Calculated properties

HSE06 gives K2VAsO5 (space group #6) a computed band gap of 2.7 eV.
PBE predicts that GdNi3 (space group #166) has a net magnetization of 1.7 μB per atom. In experiments on GdNi3 (R-3m), the saturation moment per atom is 1.637 μB.
r²SCAN+U predicts that K3FeF6 (space group #14) has a maximum spin polarization of the current over all directions of 0.0 %, a largest altermagnetic band splitting of 0.00 eV, an avg. altermagnetic splitting ΔE_avg of 0.000 eV and an altermagnetic (AM) stabilisation energy ΔE = min(E_non-AM) − min(E_AM) of 0.0 meV per magnetic atom.
r2SCAN predicts that Hf2Ni2Hg (space group Cmmm) has a bulk modulus K of 125 GPa.
r2SCAN gives GdAuGe (space group #187) a bulk modulus K of 95 GPa.
r²SCAN+rVV10 predicts that SbIBr2Cl8 (space group #2) has a computed smallest direct band-gap energy E_g,dir of 1.67 eV.
PBE predicts that Rb2AuBi (space group Cmcm) has a computed smallest direct band-gap energy E_g,dir of 0.70 eV.
r²SCAN+rVV10 gives Rb2CaH4 (space group I4/mmm) a crystallographic density D_x of 2.46 g/cm3, an energy above the convex hull of competing phases of 7 meV atom⁻¹ and an E_coh per atom of 2.34 eV per atom.
PBE gives Li2BaGeSe4 (space group #121) a cell volume per atom of 26 Å3/atom.
r²SCAN+rVV10 predicts that Cr2SiO4 (space group I41/amd) has a site magnetic moment (max.) of 2.82 μB, a saturation magnetisation μ_0M_s of 0.00 T and an energy of the lowest non-ferromagnetic order relative to the ferromagnetic state of -309 meV per magnetic atom.
r2SCAN gives Sr3Fe2O5Cl2 (space group #139) a bulk modulus K of 73 GPa.
r2SCAN gives Au2In2Ga (space group P63/mmc) a crystallographic density D_x of 10.48 g/cm3, an E_coh per atom of 3.10 eV per atom and a DOS at E_F of 0.33 per eV per atom.
r2SCAN predicts that Pr2O3 (praseodymium sesquioxide) (space group #167) has a crystallographic density D_x of 6.38 g/cm3. When Pr2O3 (phase not stated) is measured, the density is 7.07 g/cm³ (293 K).
G₀W₀@r²SCAN gives MgAl2S4 (magnesium thioaluminate) (space group #82) (start: r²SCAN) a lowest direct r2SCAN+G0W0 bandgap of 5.40 eV and a r2SCAN-based G0W0 direct–fundamental gap difference of 0.04 eV. In experiments on MgAl2S4 (Pnma), the band gap is 4.14 eV (single crystal, 300 K, optical energy gap).
the RPA on formation and cohesion (on PBEsol's orbitals) predicts that TiCoB (space group P-62m) has an E_coh (RPA) of 5.41 eV per atom.
r2SCAN gives Pb2ScOsO6 (space group C2/m) a net magnetization of 0.0 μB per atom.
r2SCAN gives A15 Nb3Au a ΔH_f of -0.1 eV per atom.
r²SCAN+U gives K3Fe2(PO4)3 (space group C2/c) a site magnetic moment (max.) of 4.00 μB, a saturation magnetisation μ_0M_s of 0.00 T and an energy of the lowest non-ferromagnetic order relative to the ferromagnetic state of -11 meV per magnetic atom.
PBE predicts that CuGaF6 (space group #155) has a cell volume per atom of 12 Å3/atom.
r²SCAN+rVV10 gives LiClO4 (lithium perchlorate) (space group #63) a cell volume per atom of 11 Å3/atom. Experimentally, LiClO4 (Pnma) has a volume of 11.91 Å³/atom (173 K, diffraction).
r²SCAN+U gives Ca2CrOsO6 (space group #148) a computed band gap of 0.9 eV.
PBE linear response, mean field predicts that MnNiGa3 (space group #156) (transition: Curie) has a T_C^MFA (linear response) of 653 K.
PBE gives YOsBe (space group P4/nmm) (no spin) a cell volume per atom of 18 Å3/atom.
PBE gives Ta2RePd (space group #123) a net magnetization of 0.0 μB per atom.
r²SCAN, for the best-conducting or the mean polarisation gives CsCl-type TiCo (wavelength: 633, thickness: 10) (remark: above a zero of ε1 at 1.08 eV that is too damped to count) an energy of the lowest-lying plasmon mode for the most conducting or the mean polarization of 8.72 eV.
r²SCAN+U gives Mn2HF3 (space group P-421m) a crystallographic density D_x of 3.71 g/cm3 and an energy above the convex hull of competing phases of 33 meV atom⁻¹.
PBE predicts that NaHf2N3 (space group Cmc21) has a cell volume per atom of 16 Å3/atom.
PBE force theorem, Monte Carlo gives Sr2NiFeO6 (space group #225) (transition: Curie) a Curie temperature from the magnetic force theorem of 264 K.
r2SCAN predicts that Ca2Os2Si2B (space group I4/mmm) has a cell volume per atom of 18 Å3/atom.
r²SCAN+U gives K6Co4O11 (space group #12) a shear modulus of elasticity of 18 GPa and a modulus of elasticity in tension of 46 GPa.
r2SCAN predicts that SrUV2O6 (space group #31) has a net magnetization of 0.0 μB per atom.
HSE06 gives CsBi2BS5 (space group #11) a computed smallest direct band-gap energy E_g,dir of 2.08 eV.